1. hafnium zirconium titanium oxide HfZr2TiO8 (I-42m, tetragonal), +0.8% uniaxial strain along [001]: DFT-r2SCAN (remark: doubtful) electron band mass 3.01 m_e
2. Ga6PAs5 (P3m1, trigonal), -1.2% biaxial strain in the (10-10) plane: PBE0@PBE calculated band gap Eg 1.9 eV
3. Cd2Pb3Se2Te3 (Cm, monoclinic): DFT-PBE formation enthalpy -0.4 eV per atom
4. Co-Pt-Ag-Al compound CoPtAgAl (P4mm, tetragonal): DFT-PBE magnetic moment 0.3 μB/atom
5. wurtzite GaSb, +1% biaxial strain in the (0001) plane, other dimensions held: DFT-PBEsol (remark: without LO-TO splitting) highest Γ-point phonon frequency 215 cm^-1 [experiment: unstrained GaSb (zinc blende, F-43m): highest zone-centre phonon 225.6 cm⁻¹ (Raman scattering)]
6. cubic NbC: DFT-PBEsol average DOS within approximately ±0.2 eV of the Fermi level 0.358 states/eV per atom, average Fermi velocity 8.242 10⁵ m/s, modulus of rigidity (Hill average) 217.0 GPa, modulus of elasticity (Hill average) 531.7 GPa, C11 720.4 GPa, C12 123.2 GPa [experiment: shear modulus 200 GPa (cubic, 293 K), Young's modulus 580 GPa, C11 620 GPa (rock salt, single crystal), C12 200 GPa (rock salt, single crystal)]
7. yttrium scandium indium nitride Y2ScInN4 (P4mm, tetragonal): DFT-PBEsol (remark: without LO-TO splitting) highest Γ-point phonon frequency 605 cm^-1
8. cesium rubidium bismuth fluoride CsRbBi2F8 (P2/m, monoclinic): DFT-PBEsol (remark: doubtful) electron band mass 1.29 m_e
9. TiO2(B) (C2/m, monoclinic), +3% biaxial strain in the (001) plane, other dimensions held: GFN1-xTB (tight binding) strain energy per atom 18.48 meV per atom, mean in-plane stress σ∥ (positive = tensile) 8.460 GPa
10. NaP2BiSe6 (P21, monoclinic), +0.5% biaxial strain in the (001) plane: MACE-MPA-0 (machine-learned potential) volume 27 Å³ per atom
11. barium strontium titanium oxide BaSrTi2O6 (Cm, monoclinic): MACE-MPA-0+D3(BJ) (machine-learned potential) volume 13 Å³ per atom
12. Au-In-Sn compound Au3In4Sn2 (P-3m1, trigonal), +2.25% uniaxial strain along [0001]: DFT-r2SCAN average lateral strain -0.798 %
13. ZrS2, sheet: DFT-PBE ionization energy 6.7 eV
14. magnesium zinc oxide MgZnO2 (P3m1, trigonal), +1.5% biaxial strain in the (0001) plane, other dimensions held: PET-OMat-S+D3(BJ) (machine-learned potential) strain energy per atom 4.732 meV per atom, mean in-plane stress σ∥ (positive = tensile) 4.122 GPa
15. L12 Au3Li: DFT-PBEsol (remark: doubtful) average DOS within approximately ±0.2 eV of the Fermi level 0.249 states/eV per atom, average Fermi velocity 8.098 10⁵ m/s
16. W-Ir compound WIr (P4/mmm, tetragonal): DFT-PBE theoretical density 20.58 g/cc, average nearest-neighbor distance ⟨dNN⟩ 2.776 Å, length of lattice vector a 2.776 Å, unit cell dimension c 3.938 Å, average Ir-site bond length (14 nearest neighbors) 2.943 Å